{"formula": "galenobismutite (PbBi2S4)", "xc": "r2SCAN+rVV10", "remark": "without LO-TO splitting", "ω_max(Γ) [cm^-1]": 297}
{"formula": "cubic Au2S", "sg": "Pn-3m, no. 224", "xc": "r2SCAN", "remark": "without LO-TO splitting", "ω_max(Γ) [cm^-1]": 399}
{"formula": "NiAlS2", "sg": "I212121", "xc": "r2SCAN", "remark": "without LO-TO splitting", "ω_max(Γ) [cm^-1]": 450}
{"formula": "Sr2BiV3O11", "sg": "P-1", "xc": "r2SCAN", "remark": "without LO-TO splitting", "ω_max(Γ) [cm^-1]": 961}
{"formula": "monoclinic BaAgScS3", "sg": "P21/m, no. 11", "xc": "r2SCAN", "remark": "without LO-TO splitting", "ω_max(Γ) [cm^-1]": 304}
{"formula": "monoclinic ordered Sn0.5Ge0.5Te", "sg": "Pm, no. 6", "xc": "r2SCAN+rVV10", "remark": "without LO-TO splitting", "ω_max(Γ) [cm^-1]": 138}
{"formula": "monoclinic Bi3SbTe6", "sg": "P21/m, no. 11", "xc": "r2SCAN+rVV10", "remark": "without LO-TO splitting", "ω_max(Γ) [cm^-1]": 165}
{"formula": "cubic LiSr2(CN2)I3", "sg": "Fd-3m, no. 227", "xc": "r2SCAN", "remark": "without LO-TO splitting", "ω_max(Γ) [cm^-1]": 2091}
{"formula": "orthorhombic Lu3RuO7", "sg": "Amm2, no. 38", "xc": "r2SCAN", "remark": "without LO-TO splitting", "ω_max(Γ) [cm^-1]": 839}
{"formula": "monoclinic Tl2HfSe3", "sg": "P21/m, no. 11", "xc": "r2SCAN+rVV10", "remark": "without LO-TO splitting", "ω_max(Γ) [cm^-1]": 200}
{"formula": "monoclinic AgMg2InSe4", "sg": "Cm, no. 8", "xc": "r2SCAN+rVV10", "remark": "without LO-TO splitting", "ω_max(Γ) [cm^-1]": 314}
{"formula": "melilite-type Y2Be2SiO7", "xc": "r2SCAN", "remark": "without LO-TO splitting", "ω_max(Γ) [cm^-1]": 1023}
{"formula": "monoclinic Bi2(SO4)3", "sg": "C2/c, no. 15", "xc": "r2SCAN", "remark": "without LO-TO splitting", "ω_max(Γ) [cm^-1]": 1201}
{"formula": "orthorhombic Al2SnO4F2", "sg": "Pnma, no. 62", "xc": "r2SCAN", "remark": "without LO-TO splitting", "ω_max(Γ) [cm^-1]": 854}
{"formula": "monoclinic SmSbO4", "sg": "P21/c, no. 14", "xc": "r2SCAN", "remark": "without LO-TO splitting", "ω_max(Γ) [cm^-1]": 767}
{"formula": "monoclinic LiAsO3", "sg": "C2/c, no. 15", "xc": "r2SCAN", "remark": "without LO-TO splitting", "ω_max(Γ) [cm^-1]": 961}
{"formula": "tetragonal Ag2CdO4", "sg": "I41/amd, no. 141", "xc": "r2SCAN", "remark": "without LO-TO splitting", "ω_max(Γ) [cm^-1]": 606}
{"formula": "orthorhombic BaSrMgS3", "sg": "Pnma, no. 62", "xc": "r2SCAN+rVV10", "remark": "without LO-TO splitting", "ω_max(Γ) [cm^-1]": 395}
{"formula": "rhombohedral CaSnB2S6", "sg": "R-3, no. 148", "xc": "r2SCAN", "remark": "without LO-TO splitting", "ω_max(Γ) [cm^-1]": 839}
{"formula": "trigonal CdO", "sg": "P3m1, no. 156", "xc": "r2SCAN", "remark": "without LO-TO splitting", "ω_max(Γ) [cm^-1]": 458, "experiment": "CdO (rocksalt, Fm-3m): highest zone-centre phonon 262 cm⁻¹ (infrared measurements)"}
{"formula": "monoclinic TlFe2S3", "sg": "P21/m, no. 11", "xc": "r2SCAN", "remark": "without LO-TO splitting", "ω_max(Γ) [cm^-1]": 398}
{"formula": "DyCoO3", "sg": "Pnma", "xc": "r2SCAN+U", "remark": "without LO-TO splitting", "ω_max(Γ) [cm^-1]": 686}
{"formula": "LiNi2P3O10", "sg": "P21/m", "xc": "r2SCAN+U", "remark": "without LO-TO splitting", "ω_max(Γ) [cm^-1]": 1250}
{"formula": "FeTi3Sn2(PO4)6", "sg": "P1", "xc": "r2SCAN+U", "remark": "without LO-TO splitting", "ω_max(Γ) [cm^-1]": 1242}